First-principles data

| Formula | Space group | Case | measured | Theory | Remark | Electrical resistivity at 300 K [μΩ cm] |
|---|---|---|---|---|---|---|
| WMo3 | P4/mmm, No. 123 | - | - | DFT-PBEsol | - | 6.2 |
| YAuSn | P63mc, No. 186 | - | - | DFT-PBEsol | doubtful | 43.6 |
| fcc potassium | - | - | K (Im-3m): resistivity 6.8 μΩ cm (293 K) | DFT (r2SCAN) | - | 3.3 |
| hcp yttrium | - | - | resistivity 59.6 μΩ cm (polycrystal, 295 K, handbook value) | DFT (r2SCAN) | - | 60.5 |
| HfTaN2 | P-6m2, No. 187 | - | - | DFT-PBEsol | - | 21.5 |
| AlB2-type MgB2 | P6/mmm | - | resistivity 9.6 μΩ cm (polycrystal, 300 K) | DFT-PBEsol | doubtful | 5.8 |
| CaPd2Si2 | I4/mmm, No. 139 | on the lattice of CaNi2Si2 | - | DFT-PBEsol | - | 18.6 |
| D022 NbPd3 | I4/mmm, No. 139 | - | - | DFT-PBEsol | - | 12.6 |